Computed values

WV2C2 in R-3m
functional: SevenNet-l3i5 (machine-learned potential)
remark: without LO-TO splitting
maximum zone-center phonon frequency (no LO-TO splitting): 492 cm-1

cubic TiRhCuGa in F-43m, biaxial ε∥ = +1.2%, (111) plane
functional: r2SCAN
average DOS within approximately ±0.2 eV of the Fermi level: 0.758 states/eV per atom
average vF: 3.027 10⁵ m/s
E_strained − E_unstrained: 3.818 meV atom⁻¹
average of the two in-plane principal stresses (tension taken as positive): 3.588 GPa

CePdP in P63/mmc
functional: PBEsol
magnetization M: 0.31 μ_B/atom

orthorhombic MoW3 in Immm
functional: HSE06
remark: without LO-TO splitting
maximum zone-center phonon frequency (no LO-TO splitting): 269 cm-1

cubic cobalt mononitride in F-43m, under an applied pressure of 12 GPa
functional: AM05
average DOS within approximately ±0.2 eV of the Fermi level: 0.673 states/eV per atom
average vF: 5.235 10⁵ m/s

tetragonal Sr2MoWO8 in I-4
functional: r2SCAN
formation enthalpy: -2.85 eV atom⁻¹

monoclinic La3Y3InGa2Ge3 in C2, biaxial ε∥ = -3%, (001) plane
functional: HSE06
calculated band gap: 0.00 eV

hexagonal FrMnCl3 in P6_3/mmc
functional: r2SCAN
remark: not the ground state
cell volume per atom: 29.9 Å3/atom

hexagonal ScPdP in P-62m
functional: r2SCAN+rVV10
formation enthalpy: -1.35 eV atom⁻¹

rutile iridium oxide, +2% [100] uniaxial strain
functional: HSE06
calculated band gap: 0.00 eV
expt.: unstrained IrO2 (rutile, P42/mnm): band gap 0 eV (metallic, no gap)

monoclinic Mg2NiN2 in C2/m, biaxial ε∥ = +3%, (001) plane
functional: PET-MAD-S 1.6 (machine-learned potential)
lowest optical-branch frequency at the BZ center (negative for an imaginary mode): 131.6 cm-1

rhombohedral Na7TaO6 in R3
functional: r2SCAN+D3(BJ)-ATM
remark: without LO-TO splitting
maximum zone-center phonon frequency (no LO-TO splitting): 687 cm-1

triclinic Zn3CdO2SeS in P1
functional: r2SCAN+D3(BJ)-ATM
remark: doubtful
mean electronic dielectric constant ε∞: 5.861
static refractive index n(0) averaged over directions: 2.421

Ge2SiC in P-4m2, +2.25% uniaxial strain along [110]
functional: r2SCAN
average DOS within approximately ±0.2 eV of the Fermi level: 0.038 states/eV per atom
E_strained − E_unstrained: 4.118 meV atom⁻¹
uniaxial stress σ (positive in tension): 3.688 GPa

tetragonal CaAu2Si2 in I4/mmm
functional: HSE06
remark: without LO-TO splitting
maximum zone-center phonon frequency (no LO-TO splitting): 457 cm-1

hexagonal xenon in P6_3/mmc, under an applied pressure of 1.5 GPa
functional: vdW-DF3-opt1
lowest optical-branch frequency at the BZ center (negative for an imaginary mode): 34.40 cm-1

hexagonal K4Na2AsP in P-6m2
functional: SevenNet-l3i5 (machine-learned potential)
remark: without LO-TO splitting
maximum zone-center phonon frequency (no LO-TO splitting): 168 cm-1

rhombohedral InGa3P2Sb2 in R3m, keeping the InGa3As2Sb2 lattice
functional: HSE06
calculated band gap: 0.00 eV

orthorhombic CsRbLi2Hg2Te4 in Cmm2
functional: evGW0@PBEsol
calculated band gap: 2.89 eV

spinel CdIn2O4 in Fd-3m, -1% biaxial strain in the (110) plane
functional: r2SCAN
density ρ: 6.995 g/cm³
average nearest-neighbor distance: 2.178 Å
shortest O–X distance (X in the first shell): 2.174 Å
maximum distance from O to its first-shell neighbors: 2.195 Å
relative change in the (110) interplanar spacing: 1.019 %
expt.: unstrained CdIn2O4 (spinel, Fd-3m): density 6.92 g/cm³ (powder)

orthorhombic RuPt in Pmma
functional: LDA
average DOS within approximately ±0.2 eV of the Fermi level: 1.495 states/eV per atom
average vF: 3.172 10⁵ m/s

alpha-rhombohedral boron, +2.25% [11-20] uniaxial strain
functional: LDA
mean electronic dielectric constant ε∞: 9.228
static refractive index n(0) averaged over directions: 3.038
expt.: unstrained B (beta-rhombohedral, R-3m): electronic permittivity 8.4 (polycrystal, short-wavelength side of the 21 um absorption band); unstrained B (phase not stated): refractive index 3.4

orthorhombic Zr2CO in Pmma
functional: PBEsol
cell volume per atom: 12.2 Å3/atom

orthorhombic Ti2PtAu in Cmmm
functional: MACE-MPA-0 (machine-learned potential)
lowest optical-branch frequency at the BZ center (negative for an imaginary mode): 70.66 cm-1

orthorhombic MgHg2Zn2Te5 in Imm2
functional: r2SCAN
electron effective mass: 0.08 m_0

tetragonal LaY2In in P4/mmm
functional: r2SCAN
cell volume per atom: 31.1 Å3/atom

trigonal Cd5HgSe4Te2 in P3m1
functional: r2SCAN+rVV10
cell volume per atom: 30.5 Å3/atom

tetragonal TaTiW3 in I4mm
functional: SevenNet-l3i5 (machine-learned potential)
formation enthalpy: -0.15 eV atom⁻¹

kawazulite (Bi2Te2Se), +3% [1-100] uniaxial strain, lateral dimensions fixed
functional: GFN1-xTB (tight binding)
remark: without LO-TO splitting
maximum zone-center phonon frequency (no LO-TO splitting): 179 cm-1
expt.: Bi2Te2Se (R-3m): highest zone-centre phonon 155 cm⁻¹ (at 10 K, by Raman scattering, on a single crystal)

cubic LaNiBi in F-43m, [001]–[110] shear strain: +3.6%
functional: PET-OMat-S (machine-learned potential)
remark: without LO-TO splitting
maximum zone-center phonon frequency (no LO-TO splitting): 133 cm-1

tetragonal silver indium sulfide, +2% [100] uniaxial strain
functional: HSE06
calculated band gap: 1.51 eV
expt.: unstrained AgInS2 (chalcopyrite, I-42d): band gap 1.87 eV (300 K)

tetragonal PbAgO2 in P4/mmm
functional: LDA
cell volume per atom: 14.3 Å3/atom